Computed values

formula & symmetry & system & method & result & observed \\
\hline
Cr$_6$O & P$\bar{3}$1m & - & PBEsol & elastic constant C33 432.2 GPa; elastic constant C44 37.68 GPa; Poisson's ratio (Hill average) 0.398; longitudinal speed of sound in a polycrystal 6.923 km/s; transverse speed of sound in a polycrystal 2.854 km/s; elastic Debye temperature 437.9 K & - \\
TaSe$_2$ (tantalum diselenide) & R$\bar{3}$m & using the TaS$_2$ cell parameters & rVV10 & elastic constant C33 158.3 GPa; elastic constant C44 31.47 GPa; Poisson's ratio (Hill average) 0.291 & - \\
Sc$_2$Pd$_2$Sn & P4/mbm & - & PBEsol & elastic constant C33 131.1 GPa; elastic constant C44 45.30 GPa; Poisson's ratio (Hill average) 0.352; longitudinal speed of sound in a polycrystal 4.657 km/s; transverse speed of sound in a polycrystal 2.227 km/s; elastic Debye temperature 282.0 K & - \\
akermanite dicalcium magnesium disilicate & - & - & PBEsol & elastic constant C33 153.8 GPa; elastic constant C44 23.50 GPa; Poisson's ratio (Hill average) 0.332; longitudinal speed of sound in a polycrystal 6.851 km/s; transverse speed of sound in a polycrystal 3.438 km/s; elastic Debye temperature 491.9 K & C33 = 151 GPa (295 K, piezoelectric resonance), C44 = 30 GPa (295 K, piezoelectric resonance) \\
Al2BP2As & I-4m2 & - & PBEsol & elastic constant C33 184.6 GPa; elastic constant C44 60.13 GPa; Poisson's ratio (Hill average) 0.268; Vickers hardness (empirical estimate) 8.055 GPa; longitudinal speed of sound in a polycrystal 7.364 km/s; transverse speed of sound in a polycrystal 4.144 km/s & - \\
Co$_4$ZnGa$_3$ & P4/mmm & - & HISS & elastic constant C33 335.0 GPa; elastic constant C44 136.6 GPa; Poisson's ratio (Hill average) 0.257; longitudinal speed of sound in a polycrystal 6.272 km/s; transverse speed of sound in a polycrystal 3.588 km/s; elastic Debye temperature 530.1 K & - \\
HfTi$_4$N$_5$ & I4/mmm & - & HSE06 & elastic constant C33 567.7 GPa; elastic constant C44 165.8 GPa; Poisson's ratio (Hill average) 0.232; longitudinal speed of sound in a polycrystal 8.634 km/s; transverse speed of sound in a polycrystal 5.099 km/s; elastic Debye temperature 784.5 K & - \\
Sc$_3$Ir$_2$Hg$_3$ & P$\bar{6}$2m & - & HSE06 & elastic constant C33 189.3 GPa; elastic constant C44 47.23 GPa; Poisson's ratio (Hill average) 0.309; longitudinal speed of sound in a polycrystal 3.844 km/s; transverse speed of sound in a polycrystal 2.023 km/s; elastic Debye temperature 250.7 K & - \\
AgCd$_2$InSe$_4$ & I$\bar{4}$2m & - & AM05 & elastic constant C33 64.74 GPa; elastic constant C44 21.38 GPa; Poisson's ratio (Hill average) 0.376; longitudinal speed of sound in a polycrystal 3.602 km/s; transverse speed of sound in a polycrystal 1.607 km/s; elastic Debye temperature 177.5 K & - \\
MoCo$_4$Al$_5$ & P4/mmm & - & PBEsol & elastic constant C33 254.0 GPa; elastic constant C44 143.2 GPa; Poisson's ratio (Hill average) 0.288; longitudinal speed of sound in a polycrystal 7.004 km/s; transverse speed of sound in a polycrystal 3.819 km/s; elastic Debye temperature 554.5 K & - \\
La$_2$Rh$_4$PtBi$_3$ & P$\bar{4}$m2 & - & PBEsol & elastic constant C33 152.1 GPa; elastic constant C44 31.90 GPa; Poisson's ratio (Hill average) 0.386; longitudinal speed of sound in a polycrystal 3.637 km/s; transverse speed of sound in a polycrystal 1.568 km/s; elastic Debye temperature 189.4 K & - \\
WF$_4$ (tungsten tetrafluoride) & I4/mmm & - & r2SCAN+rVV10 & elastic constant C33 59.16 GPa; elastic constant C44 21.49 GPa; Poisson's ratio (Hill average) 0.222 & - \\
MgTi$_3$Ru$_4$ & R$\bar{3}$m & - & PBEsol & elastic constant C33 308.8 GPa; elastic constant C44 99.26 GPa; Poisson's ratio (Hill average) 0.308; longitudinal speed of sound in a polycrystal 6.255 km/s; transverse speed of sound in a polycrystal 3.294 km/s; elastic Debye temperature 453.1 K & - \\
K$_2$InH$_5$ & P4/mmm & - & r2SCAN & elastic constant C33 62.29 GPa; elastic constant C44 10.13 GPa; Poisson's ratio (Hill average) 0.249; longitudinal speed of sound in a polycrystal 3.743 km/s; transverse speed of sound in a polycrystal 2.163 km/s; elastic Debye temperature 275.1 K & - \\
SrMg$_2$P$_2$O$_8$ & P$\bar{3}$ & - & PBEsol & elastic constant C33 117.2 GPa; elastic constant C44 25.51 GPa; Poisson's ratio (Hill average) 0.345; longitudinal speed of sound in a polycrystal 6.346 km/s; transverse speed of sound in a polycrystal 3.086 km/s; elastic Debye temperature 425.2 K & - \\
Nb$_8$Ru$_3$Zn & P4/mmm & - & r2SCAN & elastic constant C33 294.1 GPa; elastic constant C44 58.24 GPa; Poisson's ratio (Hill average) 0.385; longitudinal speed of sound in a polycrystal 5.453 km/s; transverse speed of sound in a polycrystal 2.358 km/s; elastic Debye temperature 311.0 K & - \\